With PBE, we obtain for AlGa₂N₃ [P3m1] ((0001)-plane biaxial strain: +3%) an average electron effective mass of 0.17 m₀. Calculations on BNO₄ [I-4] with HSE06@PBE yield a calculated E_g^dir of 9.221 eV. Calculations on AlTi₂C MAX phase with PBE yield a DOS within ~0.2 eV of E_F of 0.349 states/eV per atom. With PET-MAD-S 1.6 (machine-learned potential), we obtain for InCu2Sb [P-6m2] a frequency of the lowest Γ-point optical mode (negative values denote imaginary frequencies) of 98.51 1/cm. In experiments on AlF3 (R-3c) at ambient pressure, the volume is 10.90 Å³/atom (diffraction). With PET-MAD-S 1.6+D3(BJ) (machine-learned potential), we obtain for α-aluminium fluoride [R-3c] (under 5 GPa) a V/N of 9.5 Å³/atom. With PBEsol, we obtain for AlB₂N₂P [P3m1] ((0001)-plane biaxial strain: -0.75%) (remark: without LO-TO splitting) an ω_max(Γ) of 1037 1/cm. Calculations on AlSc₂N₃ [P-3m1] with LDA yield a calculated E_g of 0.23 eV. Calculations on α-lithium aluminum oxide ((11-20) plane strained biaxially by +1.6%, remaining dimensions unchanged) with r²SCAN (remark: doubtful) yield a m_h* (harmonic average over directions) of 1.737 m₀. Experimentally, unstrained ZnSe (wurtzite, P63mc) has a band gap of 2.8 eV (0 K, direct). With revPBE, we obtain for zinc selenide (ZnSe) (fixed ZnS cell) a calculated E_g^dir of 2.074 eV. Calculations on Ga₂Al₂Sr [P-3m1] with PBE yield a V/N of 24.8 Å³/atom. With PBEsol, we obtain for half-Heusler lithium zinc nitride ((111)-plane biaxial strain: -1.5%) (remark: without LO-TO splitting) an ω_max(Γ) of 507 1/cm. With r²SCAN, we obtain for ZnSnO₂ [I-42d] a m_h* (harmonic average over directions) of 1.321 m₀.